1. ordered Mo₀.₃₇₅W₀.₆₂₅N in P3̄m1: PET-OMat-S (machine-learned potential) (remark: doubtful: the cells may differ in a second way, such as a distortion that only some of them made, so their differences needn't come from the stated change) θD^el 622.4 K
2. Mg in C2/m: DFT-PBE θD^el 400.9 K [lab value: Mg (phase not stated): Debye temperature = 400 K (low temperature limit)]
3. ZnInAlO₄ in Imma: DFT-r2SCAN θD^el 564.8 K
4. BaHfZn₂ in P4/mmm: DFT-PBEsol θD^el 223.2 K
5. NiRhAl₂ in P4/mmm: DFT-PBEsol θD^el 496.3 K
6. Mg4SnSiO8 in P3m1: DFT-PBEsol θD^el 477.9 K
7. wurtzite HgS in P6₃mc, wurtzite starting geometry: DFT (LDA) θD^el 169.3 K [lab value: HgS (phase not stated): Debye temperature = 152 K (calorimetric, extrapolated to 0 K)]
8. TaRuCo₂ in P4/mmm: DFT-PBE θD^el 445.8 K
9. HgZn3S3Se in P3m1: optB88-vdW θD^el 246.3 K
10. ordered In₀.₇₅Ga₀.₂₅Sb in Amm2: DFT-PBEsol (remark: doubtful) θD^el 197.1 K
11. Ga5PAs4 in Cm: MACE-MPA-0 (machine-learned potential) θD^el 318.6 K
12. CuAu-ordered GaP₀.₅As₀.₅: DFT (LDA) θD^el 380.3 K
13. Mg3CdO4 in P2/m: DFT-PBE θD^el 621.5 K, harmonic mean of the directional hole effective masses 1.143 m₀
14. CoSn in Pm-3m: DFT (LDA) θD^el 221.1 K
15. GaAlBAs₃ in P3m1: DFT-PBE θD^el 396.0 K
16. InBi in P63/mmc: PET-OMat-S (machine-learned potential) θD^el 90.64 K [lab value: InBi (P4/nmm): Debye temperature = 139.8 K (calorimetric, low-temperature specific heat)]
17. ordered Hf₀.₅Zr₀.₅N in P4/mmm: DFT-PBE θD^el 556.6 K
18. In₂GaAl₄Sb₇ in Imm2: PET-OMAD-S (machine-learned potential) θD^el 239.2 K
19. ScLaAl₂O₆ in P3̄m1: DFT-PBE θD^el 558.4 K
20. Ag₂O in P3̄m1, using the Ag₂F cell parameters: revPBE+D3(BJ) θD^el 228.7 K [lab value: unstrained Ag2O (Pn-3m): Debye temperature = 90 K]
21. LuYO3 in P3m1: DFT-PBEsol θD^el 356.0 K
22. ordered Ge₂.₅Si₀.₅N₄ in I4̄: DFT-PBEsol θD^el 663.4 K
23. ordered Zn₀.₈Hg₀.₂Te in Imm2: DFT (LDA) θD^el 208.5 K
24. Al₃NP₂ in I4̄m2: DFT-r2SCAN θD^el 639.4 K